DFT results

We ran r2SCAN+rVV10 on RbHS<sub>3</sub> in No. 4 and found that its bulk modulus is 16 GPa.
When CH<sub>5</sub>FO<sub>4</sub>PSc in No. 19 is calculated with r2SCAN+rVV10, the bulk modulus is 24 GPa.
When Ti<sub>2</sub>VAl<sub>3</sub> in No. 65 is calculated with r²SCAN, the bulk modulus is 113 GPa.
We ran r²SCAN on PdSc<sub>6</sub>S<sub>4</sub> in No. 63 and found that its bulk modulus is 99 GPa.
When Sc<sub>5</sub>In<sub>6</sub> in No. 71 is calculated with r²SCAN, the bulk modulus is 63 GPa.
We ran r²SCAN on Li2TiSiO5 in P4/nmm and found that its bulk modulus is 114 GPa.
When Zr<sub>2</sub>Mn<sub>5</sub>B<sub>4</sub> in No. 69 is calculated with r²SCAN, the bulk modulus is 163 GPa.
We ran r2SCAN+U on ZnFeO(BO3) in Pmc21 and found that its bulk modulus is 171 GPa.
We ran r²SCAN on HfRhPtZn in I-4m2 and found that its bulk modulus is 201 GPa.
Experimentally, MoSe2 (P63/mmc) has a bulk modulus of 45.7 GPa (2H, high-pressure X-ray diffraction). We ran r2SCAN+rVV10 on 2H-molybdenum diselenide and found that its bulk modulus is 50 GPa.
We ran r2SCAN+rVV10 on Sr<sub>4</sub>NTe<sub>2</sub> in No. 139 and found that its bulk modulus is 39 GPa.
When RbTlSe<sub>5</sub> in No. 8 is calculated with r2SCAN+rVV10, the bulk modulus is 25 GPa.
We ran r2SCAN+rVV10 on Na<sub>2</sub>Ca<sub>3</sub>Cl<sub>8</sub> in No. 12 and found that its bulk modulus is 17 GPa.
We ran r²SCAN on SrLa<sub>2</sub>Au<sub>6</sub> in No. 191 and found that its bulk modulus is 76 GPa.
We ran r²SCAN on AgAu<sub>9</sub>In<sub>2</sub> in No. 123 and found that its bulk modulus is 132 GPa.
When gold oxychloride in No. 148 is calculated with r²SCAN, the bulk modulus is 54 GPa.
When Ba<sub>2</sub>Ni<sub>2</sub>Rh in No. 166 is calculated with r2SCAN+rVV10, the bulk modulus is 35 GPa.
When Pd<sub>5</sub>Ga<sub>2</sub> in No. 62 is calculated with r²SCAN, the bulk modulus is 169 GPa.
We ran r²SCAN on SrCa<sub>2</sub>GeN in No. 123 and found that its bulk modulus is 54 GPa.
When MnNiP in No. 189 is calculated with r²SCAN, the bulk modulus is 142 GPa.
When Ti<sub>3</sub>Co<sub>2</sub>Sn<sub>3</sub> in No. 189 is calculated with r²SCAN, the bulk modulus is 118 GPa.
When silver lanthanum molybdate in No. 82 is calculated with r²SCAN, the bulk modulus is 82 GPa.
We ran r²SCAN on WFe4Al5 in P4/mmm and found that its bulk modulus is 151 GPa.
When YScPt2 in P21/m is calculated with r²SCAN, the bulk modulus is 113 GPa.
When ScZrFe<sub>4</sub> in No. 216 is calculated with r²SCAN, the bulk modulus is 131 GPa.
We ran r²SCAN on Fe<sub>2</sub>RuZnC in No. 123 and found that its bulk modulus is 192 GPa.
We ran r²SCAN on Y<sub>2</sub>WMnSi<sub>2</sub>C in No. 8 and found that its bulk modulus is 120 GPa.
We ran r²SCAN on V<sub>4</sub>AlSiC<sub>2</sub> in No. 187 and found that its bulk modulus is 199 GPa.
We ran r²SCAN on TaPd<sub>2</sub>Au<sub>2</sub> in No. 12 and found that its bulk modulus is 206 GPa.
When ScZr<sub>4</sub>Ru<sub>5</sub> in No. 123 is calculated with r²SCAN, the bulk modulus is 182 GPa.
When Ba6Mg23In in Fm-3m is calculated with r²SCAN, the bulk modulus is 26 GPa.
We ran r²SCAN on Mg<sub>2</sub>Rh<sub>6</sub>C in No. 225 and found that its bulk modulus is 210 GPa.